{"compound": "ordered Cd₀.₄Zn₀.₆S₀.₄Se₀.₆", "space_group": "Imm2, orthorhombic", "system": "+1.5% biaxial (001) strain at constant perpendicular cell length", "method": "hybrid DFT (HSE06)", "calculated E_g (direct) [eV]": 1.944}
{"compound": "lutetium copper oxide (LuCuO₂)", "space_group": "R-3m, rhombohedral", "system": "(10-10) plane strained biaxially by -1%", "method": "DFT-PBEsol", "calculated E_g (direct) [eV]": 2.626}
{"compound": "potassium palladium hydride (KPd₂H)", "space_group": "Fd-3m, cubic", "method": "optB88-vdW", "calculated E_g (direct) [eV]": 0.778}
{"compound": "potassium copper oxide (KCuO)", "space_group": "I4/mmm, tetragonal", "method": "hybrid DFT (HSE06)", "calculated E_g (direct) [eV]": 2.864}
{"compound": "ordered AlAs₀.₂Sb₀.₈", "space_group": "R3m, rhombohedral", "system": "-2.4% biaxial (0001) strain at constant perpendicular cell length", "method": "LMBJ", "calculated E_g (direct) [eV]": 1.119}
{"compound": "Zn2Ga3InO8", "space_group": "R-3m", "method": "DFT (r2SCAN)", "calculated E_g (direct) [eV]": 2.728}
{"compound": "TlSbF₄", "space_group": "C2, monoclinic", "system": "(001) plane strained biaxially by -2%", "method": "hybrid DFT (HSE06)", "calculated E_g (direct) [eV]": 5.476}
{"compound": "SiSSe", "space_group": "Cmmm, orthorhombic", "method": "DD-RSH-CAM", "calculated E_g (direct) [eV]": 3.685}
{"compound": "hafnium platinum sulfide (HfPtS₄)", "space_group": "P-3m1, trigonal", "system": "(0001) plane strained biaxially by +1%", "method": "DFT-PBEsol", "calculated E_g (direct) [eV]": 1.273}
{"compound": "SrAg₂SiSe₄", "space_group": "I-42m, tetragonal", "method": "N12-SX", "calculated E_g (direct) [eV]": 1.746}
{"compound": "LuC₃O₆H₃", "space_group": "R3m, rhombohedral", "method": "DFT-PBEsol", "calculated E_g (direct) [eV]": 3.784}
{"compound": "cesium lithium sulfide (CsLiS)", "space_group": "P-6m2, hexagonal", "method": "hybrid DFT (HSE06)", "calculated E_g (direct) [eV]": 3.292}
{"compound": "WMo2S5Te", "space_group": "P3m1", "system": "-0.5% biaxial strain in the (0001) plane", "method": "DFT (LDA)", "remark": "doubtful: the gap is so narrow that the bands may be crossed or inverted", "calculated E_g (direct) [eV]": 0.850}
{"compound": "cesium potassium lanthanum telluride (Cs₂KLa₃Te₆)", "space_group": "C2/m, monoclinic", "system": "lattice parameters set to Cs₂KAc₃Te₆ values", "method": "hybrid DFT (HSE06)", "calculated E_g (direct) [eV]": 2.641}
{"compound": "RbAu₂PSe₄", "space_group": "I222, orthorhombic", "method": "HISS+SOC", "calculated E_g (direct) [eV]": 2.429, "hole eff. mass (directional harmonic avg.) [m₀]": 0.604, "G_Hill [GPa]": 6.03, "Young's modulus E in the Hill approximation [GPa]": 15.96, "ν_VRH": 0.324, "longitudinal sound speed in the polycrystalline material [km/s]": 2.017}
{"compound": "ordered In₀.₄Al₀.₆P₀.₈Sb₀.₂", "space_group": "R3m, rhombohedral", "system": "(11-20) plane strained biaxially by +1%", "method": "DSH", "calculated E_g (direct) [eV]": 1.161}
{"compound": "ordered Mg₀.₅Zn₀.₅S", "space_group": "R3m, rhombohedral", "system": "-4.5% biaxial (0001) strain at constant perpendicular cell length", "method": "AM05", "calculated E_g (direct) [eV]": 2.754}
{"compound": "In2Al5Sb7", "space_group": "R3m", "method": "r²SCAN+D4", "calculated E_g (direct) [eV]": 1.195}
{"compound": "ordered In₀.₆Ga₀.₄P₀.₄Sb₀.₆", "space_group": "C2, monoclinic", "system": "(010) plane strained biaxially by +0.8%", "method": "hybrid DFT (HSE06)", "calculated E_g (direct) [eV]": 0.783}
{"compound": "Ca₃SeC₃", "space_group": "Cmmm, orthorhombic", "system": "+1.5% uniaxial strain parallel to [010]", "method": "rSCAN", "calculated E_g (direct) [eV]": 0.645}
{"compound": "K2SbO3F", "space_group": "I4mm", "method": "HISS", "calculated E_g (direct) [eV]": 4.322}
{"compound": "Cd3HgZn2Te6", "space_group": "P3m1", "method": "DFT-PBEsol", "calculated E_g (direct) [eV]": 0.366}
{"compound": "actinium yttrium thallium telluride (Ac₂YTl₃Te₆)", "space_group": "C2/m, monoclinic", "system": "(010) plane strained biaxially by +1%", "method": "RS-DDH", "calculated E_g (direct) [eV]": 2.174}
{"compound": "cesium gold copper arsenide (Cs₄AuCuAs₂)", "space_group": "C2/m, monoclinic", "method": "hybrid DFT (HSE06)", "calculated E_g (direct) [eV]": 1.728}
{"compound": "zirconium tin oxide (ZrSnO₄)", "space_group": "I4₁/amd, tetragonal", "method": "WC", "calculated E_g (direct) [eV]": 2.362}
{"compound": "Ag₃TaSSe₃", "space_group": "R3m, rhombohedral", "method": "DFT (LDA)", "calculated E_g (direct) [eV]": 2.115}
{"compound": "ordered LiBa₀.₅Ca₀.₅Sb", "space_group": "P-3m1, trigonal", "system": "lattice parameters set to Li₂BaCaAs₂ values", "method": "hybrid DFT (HSE06)", "calculated E_g (direct) [eV]": 0.955}
{"compound": "ZrSn₃S₃Se₅", "space_group": "P3m1, trigonal", "system": "lattice parameters set to TiSn₃S₃Se₅ values", "method": "r²SCAN+rVV10", "calculated E_g (direct) [eV]": 1.155}
{"compound": "SrZnC2O6", "space_group": "R-3", "system": "+0.75% biaxial strain in the (10-10) plane", "method": "DD-PBE0", "calculated E_g (direct) [eV]": 8.718}
{"compound": "YBr3", "space_group": "C2/m", "method": "rVV10", "calculated E_g (direct) [eV]": 3.409}
{"compound": "palladium platinum tin sulfide (PdPtSn₂S₈)", "space_group": "P-1, triclinic", "system": "+3.6% biaxial (100) strain at constant perpendicular cell length", "method": "rev-vdW-DF2", "calculated E_g (direct) [eV]": 0.771}
{"compound": "scandium vanadium oxide (ScVO₄)", "space_group": "P2/c, monoclinic", "measured": "ScVO4 (I41/amd): optical gap = 3.49 eV (77 K, lowest band of the luminescence excitation spectrum)", "method": "DFT-PBEsol", "calculated E_g (direct) [eV]": 2.062}